Task: estimate the GGA-PBEsol result for an ultrathin sheet of In2ClBr (in-plane strain: +1%, biaxial) (remark: doubtful).
Answer: electron affinity 2.8 eV

Task: estimate the r²SCAN result for Co3Fe [Pm-3m].
Answer: density of states at the Fermi level 0.528 states/eV per atom, mean Fermi velocity 5.060 10⁵ m/s, spin polarisation near the Fermi level -54.62 % and largest spin moment on one atom 2.921 μB

Task: estimate the GGA-PBE result for rock-salt chromium monocarbide.
Answer: bulk modulus 241 GPa

Task: estimate the PET-OMAD-S (machine-learned potential) result for TiZr3Hf2N6 [P3m1].
Answer: bulk modulus 249 GPa

Q: What does r²SCAN give for GaScY2N4 [R-3m] (-4.5% [1-100] uniaxial strain)?
A: The calculated band gap is 0.9 eV.

Q: What does SCAN give for chalcopyrite magnesium silicon phosphide (+0.8% [001] uniaxial strain)?
A: The volume is 21 Å³ per atom.
Measurements on unstrained MgSiP2 (I-42d) find a volume of 20.65 Å³/atom (diffraction).

Task: estimate the LDA+U result for Ag6CuLiO4 [C2] ((010) plane strained biaxially by -2%) (remark: doubtful: the cells may differ in a second way, such as a distortion that only some of them made, so their differences needn't come from the stated change).
Answer: calculated smallest direct gap 0.324 eV

Task: estimate the GGA-PBE result for NbTaLiNaO6 [C2] ((100) plane strained biaxially by +2%).
Answer: longest distance from Na to its first shell of neighbours 2.483 Å and strain normal to the (100) plane -0.867 %

Task: estimate the rigid-ion Morse (force field) result for BaSrZr2O6 [Amm2] (remark: doubtful).
Answer: bulk modulus 181 GPa

Task: estimate the GGA-PBEsol result for NiCo2Si6 [P-3m1] ((0001) plane strained biaxially by -1.5%).
Answer: volume 12 Å³ per atom

Task: estimate the GGA-PBE result for CdPbS2 [P3m1].
Answer: lowest optical phonon at the zone centre (negative if imaginary) 23.58 cm⁻¹

Task: estimate the HSE06@PBE result for GeSi2O6 [C222] (-0.5% [100] uniaxial strain).
Answer: calculated smallest direct gap 6.726 eV

Task: estimate the vdW-DF-cx result for ZnMgO2 [P4/mmm] (-0.8% [110] uniaxial strain).
Answer: energy relative to the unstrained cell 0.438 meV/atom and uniaxial stress, positive in tension -1.670 GPa

Task: estimate the SevenNet-0 (machine-learned potential) result for cadmium sulfite [P21/m] (remark: doubtful: it relaxed to a cell whose proportions differ from the given one's by over 8%; without LO-TO splitting).
Answer: top optical phonon 951 cm⁻¹

Q: What does MACE-MPA-0 (machine-learned potential) give for titanium orthosilicate [Cmmm]?
A: The lowest optical phonon at the zone centre (negative if imaginary) is 174.6 cm⁻¹.

Task: estimate the GGA-PBEsol result for L12 Ni3Pt.
Answer: net moment 0.6 μB per atom
Experimentally, it has a saturation moment per atom of 0.38 μB (Cu3Au type (L1_2), ordered, annealed, ordered; extrapolated to 0 K).

Q: What does RPBE give for MoTa [Cmmm]?
A: The density of states within about 0.2 eV of the Fermi level is 0.674 states/eV per atom and the mean Fermi velocity is 6.903 10⁵ m/s.

Q: What does GGA-PBE give for FeTiCaSrO6 [F-43m] (using the SrCaZrFeO6 cell parameters) (remark: doubtful)?
A: The net moment is 0.3 μB per atom.

Task: estimate the GGA-PBE result for WO3 [Pm-3m] (remark: doubtful: it includes the strain energy of another functional's geometry).
Answer: energy relative to the P21/c structure 32.33 meV/atom

Q: What does PET-OMat-S (machine-learned potential) give for Zn2SSe [R3m]?
A: The energy of formation is -0.8 eV per atom.

Task: estimate the GGA-PBEsol result for an ultrathin sheet of Hf2S3Se.
Answer: electron affinity 5.2 eV

Task: estimate the GGA-PBE result for Zn3Cd3Se2Te4 [P3m1].
Answer: volume 31 Å³ per atom

Task: estimate the GGA-PBE result for Hg2PF [R3m].
Answer: energy of formation -0.5 eV per atom

Task: estimate the GGA-PBEsol result for NiTi4P [P4/mcc] ((100) plane strained biaxially by +1.5%) (remark: doubtful).
Answer: mean in-plane stress, positive in tension 2.935 GPa

Task: estimate the GGA-PBEsol result for Al2Ga3InP6 [P-4m2] ((110) plane strained biaxially by -3%).
Answer: calculated smallest direct gap 1.045 eV

Task: estimate the PBE+U result for Ni2AgF7 [C2/c].
Answer: volume 13 Å³ per atom

Task: estimate the LDA result for Sn3SSeTe [P3m1].
Answer: energy of formation -0.5 eV per atom

Q: What does r²SCAN give for NbTaN2 [Pmm2] (remark: doubtful: it includes the strain energy of another functional's geometry)?
A: The energy of formation is -1.4 eV per atom.

Q: What does PET-OMat-S (machine-learned potential) give for Ni6PtFe [P4/mmm] ((001) plane strained biaxially by +1.5%)?
A: The volume is 12 Å³ per atom.

Task: estimate the GGA-PBEsol result for GeSiCSn [Pmm2] (external pressure of 5 GPa).
Answer: longest distance from Sn to its first shell of neighbours 2.219 Å and change in volume -4.944 %

Q: What does GGA-PBEsol give for VWHf2O8 [Cmmm] (+2% equibiaxial strain in (100), other strain components zero)?
A: The density of states within about 0.4 eV of the Fermi level is 0.497 states/eV per atom, the spin polarisation near the Fermi level is 58.68 %, the largest spin moment on one atom is 1.770 μB, the energy relative to the unstrained cell is 15.08 meV/atom and the mean in-plane stress, positive in tension is 9.837 GPa.

Q: What does GGA-PBE give for MoWN2 [Pmm2] ((010) plane strained biaxially by +0.5%)?
A: The calculated band gap is 0.0 eV.